Simulation summary

| Crystal | Symmetry | Case | Functional | Volume [Å³/atom] | lab value |
|---|---|---|---|---|---|
| GeMg2N4Si | Pc, no. 7 | +1.5% isotropic strain within the (010) plane | PBE+D3 | 11.7 | - |
| In2N3Sc | Cmc21, no. 36 | - | PBE | 15.6 | - |
| cubic BaO3Zr | - | uniaxial strain ∥ [111]: +1% | PBEsol | 14.7 | unstrained BaO3Zr (Pm-3m): volume = 14.73 Å³/atom (diffraction) |
| Co4Si3SnV4 | P-43m, no. 215 | - | r2SCAN | 13.7 | - |
| Hf2KO6Sb | I-42m, no. 121 | - | MACE-MPA-0 (machine-learned potential) | 13.6 | - |
| antifluorite Cl6K2Pt | Fm-3m, no. 225 | - | AM05 | 26.5 | volume = 25.18 Å³/atom (98 K, diffraction) |
| Zn2SnSiO6 | R3 | - | MACE-MPA-0 (machine-learned potential) | 10.2 | - |
| half-Heusler BiLuPt | F-43m, no. 216 | - | RPBE+U | 25.3 | - |
| Ge2HfSi2Ti3 | Pm, no. 6 | uniaxial strain ∥ [100]: -3.6% | PET-OMAD-S (machine-learned potential) | 15.4 | - |
| ordered Si0.5Sn0.5 | Pm-3m, no. 221 | - | vdW-DF-cx | 20.8 | - |
| CuGaSeTe | I212121 | - | PBEsol | 24.1 | - |
| W3MoO12 | I4mm | at 3 GPa | MACE-MPA-0 (machine-learned potential) | 14.2 | - |